DFT results

| compound | space group | system | method | remark | result | experiment |
|---|---|---|---|---|---|---|
| planar-constrained hexagonal h-Al₀.₈₃Sc₀.₁₇N with 12.5% of the cations replaced by In | - | unstressed, disorder represented by a single Al₃₄Sc₈In₆N₄₈ quasirandom cell | LDA | not checked against measurements | lattice constant a 3.393 Å; lattice constant c 4.285 Å | - |
| planar-constrained hexagonal h-GaN with 16.7% of the cations replaced by La | - | in-plane lattice fixed to that of wurtzite (0001) at 0% biaxial strain, one Ga₄₀La₈N₄₈ special quasirandom structure | LDA | not checked against measurements | lattice constant a 3.285 Å; lattice constant c 5.391 Å | - |
| Si-substituted Pca2₁ Hf₀.₅Zr₀.₅O₂, 3.12% of cation sites | - | unstressed, disorder represented by a single Zr₁₆Hf₁₅SiO₆₄ quasirandom cell | r2SCAN+rVV10 | not checked against measurements | lattice constant a 5.244 Å; lattice constant b 5.022 Å; lattice constant c 5.061 Å | - |
| wurtzite Al₀.₆₇Sc₀.₃₃N carrying Mg on the cation sublattice at 2.08% site occupancy and O on the anion sublattice at 2.08% site occupancy | - | unstressed, disorder represented by a single Al₃₁Sc₁₆MgN₄₇O quasirandom cell | r²SCAN | not checked against measurements | lattice constant a 3.269 Å; lattice constant c 5.009 Å | - |
| wurtzite-structure Ga₀.₇₅Sc₀.₂₅N with 12.5% of its cation sites occupied by In | - | unstressed, disorder represented by a single Ga₃₀Sc₁₂In₆N₄₈ quasirandom cell | r²SCAN | not checked against measurements | lattice constant a 3.316 Å; lattice constant c 5.276 Å | - |
| layered-hexagonal GaN with zero layer buckling imposed | - | εxx = εyy = -3% referred to the wurtzite phase's (0001) plane | r²SCAN | not checked against measurements | lattice constant a 3.088 Å; lattice constant c 5.958 Å | - |
| polar orthorhombic (Pca21) HfO2 with uncompensated vacancies on 1.56% of the O sites | - | (111) film at -2% biaxial strain, Hf32O63 cell | LDA | not checked against measurements | lattice constant a 5.134 Å; lattice constant b 4.939 Å; lattice constant c 4.956 Å | - |
| rutile TiO₂ with 2 Al_Ti and 1 V_O per 16-f.u. cell | - | min-energy config. found, (110) film, 50% of full strain to RuO₂ lattice, SG Cm, ideal rutile axes, a ≤ b | r2SCAN+rVV10 | not checked against measurements; the rutile cell can't hold a distortion that may lower it; for one orientation of the dopants | lattice constant a 4.521 Å; lattice constant b 4.521 Å; lattice constant c 3.023 Å; volume per formula unit 30.90 Å³; largest deviation of a cell angle from 90° 1.2 degrees | - |
| BaCu8P4 | I4/m | - | r²SCAN | - | lattice constant a 10.140 Å; lattice constant c 3.836 Å | a = 10.192, c = 3.878 Å (structure determination) |
| perovskite SrTiO3 with 1 Ga for Ti and 1 Ta for Ti in 4 formula units | - | lowest arrangement found, stress-free, space group P4, pseudocubic axes a ≤ b ≤ c | GGA-PBEsol | not checked against measurements | lattice constant a 3.892 Å; lattice constant b 3.892 Å; lattice constant c 3.955 Å; volume per formula unit 59.90 Å³; mean bond angle at the anions that join octahedra 171.3 degrees | - |
| polar orthorhombic (Pca21) Hf0.5Zr0.5O2 with Ce on 6.25% of the cation sites | - | stress-free, one quasi-random Hf15Zr15Ce2O64 cell | LDA | - | lattice constant a 5.215 Å; lattice constant b 5.025 Å; lattice constant c 5.042 Å | - |
| TiO₂ in the anatase structure with 1 interstitial Mg accompanying 1 Mg-for-Ti substitution per 8 formula units | - | most stable of the configurations tested, unstressed, P1 space group, axes in the ideal anatase setting with a ≤ b | r2SCAN+rVV10 | not checked against measurements | lattice constant a 3.816 Å; lattice constant b 3.919 Å; lattice constant c 9.309 Å; volume per formula unit 34.80 Å³; largest deviation of a cell angle from 90° 0.5 degrees | - |
| planar-constrained hexagonal h-ZnO with 16.7% of the cations replaced by Mg | - | in-plane lattice fixed to that of wurtzite (0001) at -3% biaxial strain, one Zn₄₀Mg₈O₄₈ special quasirandom structure | LDA | not checked against measurements | lattice constant a 3.099 Å; lattice constant c 5.436 Å | - |
| vacancy-compensated Zn-doped Pca2₁ ZrO₂, Zn on 3.12% of cation sites and vacancies on 1.56% of O sites | - | unstressed, disorder represented by a single Zr₃₁ZnO₆₃ quasirandom cell | r²SCAN | not checked against measurements | lattice constant a 5.280 Å; lattice constant b 5.070 Å; lattice constant c 5.109 Å | - |
| wurtzite Al0.67Sc0.33N with Mg on 2.08% of the cation sites and Ti on 2.08% of the cation sites | - | stress-free, one quasi-random Al30Sc16TiMgN48 cell | GGA-PBEsol | not checked against measurements | lattice constant a 3.282 Å; lattice constant c 4.961 Å | - |
| wurtzite-structure ZnO with 41.7% of its cation sites occupied by Cd | - | unstressed, disorder represented by a single Zn₂₈Cd₂₀O₄₈ quasirandom cell | LDA | not checked against measurements | lattice constant a 3.335 Å; lattice constant c 5.353 Å | - |
| NaPt3O4 | Pm-3n | - | r²SCAN | - | lattice constant a 5.700 Å | a = 5.689 Å (diffraction) |
| magnesium and tantalum co-doped AlN, hexagonal BN-like polymorph with planarity enforced, 25% and 12.5% of cation sites respectively | - | in-plane lattice fixed to that of wurtzite (0001) at -2% biaxial strain, one Al₃₀Mg₁₂Ta₆N₄₈ special quasirandom structure | GGA-PBEsol | not checked against measurements | lattice constant a 3.162 Å; lattice constant c 4.567 Å | - |
| vacancy-compensated Ca-doped Pca2₁ Hf₀.₅Zr₀.₅O₂, Ca on 3.12% of cation sites and vacancies on 1.56% of O sites | - | (001)-oriented film at +1% biaxial strain, single Zr₁₆Hf₁₅CaO₆₃ special quasirandom structure | r²SCAN | not checked against measurements | lattice constant a 5.322 Å; lattice constant b 5.106 Å; lattice constant c 5.068 Å | - |
| Mg/Ta co-doped rocksalt AlN with 4.17% Mg and 2.08% Ta on the cation sites | - | unstressed, disorder represented by a single Al₄₅Mg₂TaN₄₈ quasirandom cell | GGA-PBEsol | not checked against measurements | lattice constant a 4.069 Å | - |
| polar orthorhombic (Pca21) ZrO₂ with In on 12.5% of the cation sites and Nb on 12.5% of the cation sites | - | unstressed, disorder represented by a single Zr₂₄In₄Nb₄O₆₄ quasirandom cell | GGA-PBEsol | not checked against measurements | lattice constant a 5.263 Å; lattice constant b 5.035 Å; lattice constant c 5.071 Å | - |
| rock salt GaN with Be on 4.17% of the cation sites and O on 4.17% of the anion sites | - | stress-free, one quasi-random Ga46Be2N46O2 cell | GGA-PBEsol | not checked against measurements | lattice constant a 4.217 Å | - |
| wurtzite-structure ZnS with 8.33% of its cation sites occupied by Mg | - | unstressed, disorder represented by a single Zn₄₄Mg₄S₄₈ quasirandom cell | LDA | not checked against measurements | lattice constant a 3.758 Å; lattice constant c 6.166 Å | - |
| rocksalt AlN co-doped with 4.17% Ti on the cation sublattice and 4.17% C on the anion sublattice | - | unstressed, disorder represented by a single Al₄₆Ti₂C₂N₄₆ quasirandom cell | r²SCAN | not checked against measurements | lattice constant a 4.059 Å | - |
| zinc blende AlN with Sc on 25% of the cation sites | - | stress-free, one quasi-random Al36Sc12N48 cell | GGA-PBEsol | - | lattice constant a 4.494 Å | - |
| polar orthorhombic (Pca21) ZrO2 with Ca on 3.12% of the cation sites, compensating vacancies on 1.56% of the O sites and uncompensated vacancies on 3.12% of the O sites | - | stress-free, one quasi-random Zr31CaO61 cell | r²SCAN | not checked against measurements | lattice constant a 5.286 Å; lattice constant b 5.074 Å; lattice constant c 5.103 Å | - |
| rutile TiO2 with 1 Si for Ti in 8 formula units | - | (110) film at +2% biaxial strain, space group P1, the ideal rutile cell's axes a ≤ b | LDA | not checked against measurements; for one orientation of the dopants | lattice constant a 4.526 Å; lattice constant b 4.527 Å; lattice constant c 2.952 Å; volume per formula unit 30.23 Å³; largest deviation of a cell angle from 90° 1.7 degrees | - |
| polar orthorhombic (Pca21) Hf0.5Zr0.5O2 with Y on 12.5% of the cation sites, Ge on 6.25% of the cation sites and compensating vacancies on 3.12% of the O sites | - | stress-free, one quasi-random Hf13Zr13Y4Ge2O62 cell | HSE06 | not checked against measurements | lattice constant a 5.256 Å; lattice constant b 5.089 Å; lattice constant c 5.118 Å | - |
| CsCl-type LiHg | - | - | r²SCAN | - | lattice constant a 3.297 Å | a = 3.29 Å (CsCl type, 298 K) |
| Zn and Zr co-doped wurtzite AlN (25% and 25% of cation sites, respectively) | - | unstressed, disorder represented by a single Al₂₄Zn₁₂Zr₁₂N₄₈ quasirandom cell | r²SCAN | not checked against measurements | lattice constant a 3.292 Å; lattice constant c 5.080 Å | - |
| Ca and Hf co-doped wurtzite GaN (16.7% and 16.7% of cation sites, respectively) | - | (0001)-oriented film at -2% biaxial strain, single Ga₃₂Ca₈Hf₈N₄₈ special quasirandom structure | r²SCAN | not checked against measurements | lattice constant a 3.288 Å; lattice constant c 5.404 Å | - |
| vacancy-compensated Al-doped Pca2₁ HfO₂, Al on 12.5% of cation sites and vacancies on 3.12% of O sites | - | unstressed, disorder represented by a single Hf₂₈Al₄O₆₂ quasirandom cell | r²SCAN | not checked against measurements; a more distorted form of the stress-free polar phase is lower | lattice constant a 5.278 Å; lattice constant b 4.982 Å; lattice constant c 5.046 Å | - |